DFT (r2SCAN) gives ordered In0.25Ga0.75N in P3m1 an electron effective mass of 0.13 mₑ.

DFT-PBE gives MnIr2NiAl4 in Cmmm a net magnetic moment μ of 0.13 μB per atom.

DFT (LDA) gives L21 Co2MnSi a formation energy per atom of -0.43 eV per atom. As measured, Co2MnSi (Fm-3m) has a formation enthalpy of -169 kJ/mol (at 298 K, by direct synthesis calorimetry).

MACE-MPA-0 (machine-learned potential) gives MgGeO3 (magnesium metagermanate) in C2/m (under biaxial strain of -2% in the (001) plane) a strain energy per atom of 7.566 meV/atom and an average in-plane stress (tensile positive) of -5.531 GPa.